Computed values

Task: estimate the BEEF-vdW result for rhombohedral ordered Zn0.5Cd0.5CN2 in R-3m (1 + 1 superlattice) (remark: doubtful).
Answer: directionally averaged hole effective mass (harmonic mean) 0.778 mₑ

Q: What does r²SCAN give for tetragonal B1 Fe1 Mn1 in P4/nbm (2 + 2 superlattice)?
A: The density of states within about 0.4 eV of the Fermi energy is 0.764 states/eV per atom, the spin polarization near E_F is 15.35 % and the largest local spin magnetic moment μ_spin is 2.203 μB.

Task: estimate the vdW-DF2 result for SrAu2Sn2 in P4/nmm.
Answer: density of states within about 0.4 eV of the Fermi energy 0.420 states/eV per atom

Q: What does PBEsol give for tetragonal Ge1 Pt1 Sn2 Sr1 in I4mm?
A: The atomic volume is 23.7 A^3/atom.

Q: What does TPSS give for hcp In in P63/mmc?
A: The atomic volume is 26.4 A^3/atom.
Experiment gives In (I4/mmm) a volume of 26.14 Å³/atom (diffraction).

Q: What does PBEsol give for monoclinic Ru1 Si1 Te4 in P21/c (1 + 1 superlattice)?
A: The theoretical band gap is 0.00 eV.

Task: estimate the r²SCAN result for CaMnSbH in P4/nmm (remark: not the ground state; doubtful: it includes the strain energy of another functional's geometry).
Answer: E_f -0.50 eV atom⁻¹

Task: estimate the PBEsol result for tetragonal Co2 Ir1 Ni2 in P4/n (2 + 2 superlattice).
Answer: E_f 0.02 eV atom⁻¹

Task: estimate the HLE17 result for Zr3Ti3CN2 in P-31m (2 + 2 superlattice).
Answer: magnetic moment per atom 0.20 μ_B/atom

Task: estimate the r²SCAN result for trigonal Ag1 Cu1 O4 Y2 in P-3m1 (2 + 2 superlattice).
Answer: conduction-band effective mass 1.19 mₑ

Task: estimate the HSE06 result for tetragonal Al2 S1 Se2 in I41md.
Answer: median of the energy distribution of optical transitions 7.435 eV

Task: estimate the r²SCAN result for orthorhombic In1 Nb2 Pd1 V2 in Cmm2 (2 + 2 superlattice).
Answer: density of states within about 0.4 eV of the Fermi energy 0.757 states/eV per atom

Q: What does r²SCAN give for trigonal Ta1 V5 in P-3m1?
A: The lattice parameter a is 4.302 Å, the lattice constant c is 5.298 Å, the volumetric mass density is 8.522 g cm⁻³, the mean nearest-neighbour distance is 2.581 Å and the mean V–neighbor distance (8 nearest neighbors) is 2.636 Å.

Q: What does r²SCAN give for monoclinic As1 Nb1 P1 in P2/c (2 + 2 superlattice)?
A: The E_f is -0.68 eV atom⁻¹.

Task: estimate the r²SCAN+D3(BJ) result for orthorhombic Ge1 S1 Se1 in Pmmn (4 + 4 superlattice).
Answer: threshold energy for strong absorption (10 per micrometer) 3.142 eV, R at 589 nm 23.64 %, real refractive index (589 nm) 2.880, extinction coefficient at 589 nm 0.178, real refractive index (193 nm) 2.210 and extinction coefficient at 193 nm 1.879

Q: What does MACE-MPA-0 (machine-learned potential) give for Zr2Sc2Co3Ga in P4mm (2 + 2 superlattice)?
A: The shear modulus (VRH average) is 42.25 GPa, the Young's modulus E in the Hill approximation is 112.4 GPa, the frequency of the highest optical mode at Γ in the computed cell is 246.3 cm⁻¹, the Poisson's ratio from the Hill-averaged bulk and shear moduli is 0.330, the longitudinal acoustic velocity (polycrystalline average) is 5.077 km/s and the v_t (polycrystal) is 2.558 km/s.

Q: What does HISS give for Ag2B in P63/mmc?
A: The density of states within about 0.4 eV of the Fermi energy is 0.269 states/eV per atom.

Q: What does PBEsol give for Zr3Ta3Al2 in R32?
A: The E_f is -0.11 eV atom⁻¹.

Task: estimate the r²SCAN result for orthorhombic B4 Mo1 Nb1 Re1 V1 in Amm2 (2 + 2 superlattice).
Answer: volumetric mass density 9.599 g cm⁻³, mean nearest-neighbour distance 2.053 Å, lattice parameter a 12.26 Å, lattice constant b 3.152 Å, lattice constant c 8.403 Å and mean Mo–neighbor distance (7 nearest neighbors) 2.350 Å

Task: estimate the MACE-MPA-0+D3(BJ) (machine-learned potential) result for monoclinic Au1 La2 Li1 O2 S1 Te1 in Pm (2 + 2 superlattice).
Answer: atomic volume 19.1 A^3/atom

Task: estimate the PBEsol result for orthorhombic ordered YSn0.5Ge0.5 in Amm2 (1 + 1 superlattice).
Answer: density of states within about 0.4 eV of the Fermi energy 0.527 states/eV per atom, shear modulus (VRH average) 47.35 GPa, Young's modulus E in the Hill approximation 118.3 GPa, frequency of the highest optical mode at Γ in the computed cell 197.6 cm⁻¹, Poisson's ratio from the Hill-averaged bulk and shear moduli 0.249 and longitudinal acoustic velocity (polycrystalline average) 4.743 km/s

Q: What does HSE06 give for NiAs-type IrSn in P63/mmc?
A: The theoretical band gap is 0.00 eV.

Task: estimate the LDA result for tetragonal La1 N2 W1 in P4/mmm.
Answer: density of states within about 0.4 eV of the Fermi energy 0.334 states/eV per atom

Task: estimate the r²SCAN result for CoPdMnNi in P3m1 (3 + 3 superlattice).
Answer: magnetic moment per atom 1.69 μ_B/atom